{"compound": "PbNbO3", "space_group": "Pm-3m", "system": "-2.4% biaxial strain in the (001) plane", "method": "GGA-PBE", "mean density of states in a window of roughly ±0.2 eV centred on EF [states/eV per atom]": 0.364}
{"compound": "CuAu-type In0.5Ga0.5As", "method": "SCAN", "volume per atom [Å3/atom]": 25.5}
{"compound": "rhombohedral ZnGeN2", "space_group": "R3m", "system": "+2% strain applied along the [0001] axis", "lab value": "unstrained ZnGeN2 (Pna21): volume 11.40 Å³/atom (diffraction)", "method": "GGA-PBE", "volume per atom [Å3/atom]": 12.1}
{"compound": "Sn2SSe", "space_group": "P4/mmm", "system": "at 2 GPa", "method": "LDA", "cell parameter a [angstrom]": 4.065, "cell length c [angstrom]": 5.750, "crystallographic density Dx [g/cm^3]": 6.090, "mean nearest-neighbour (NN) spacing [angstrom]": 2.874, "mean Sn-site bond distance (CN = 6) [angstrom]": 2.875}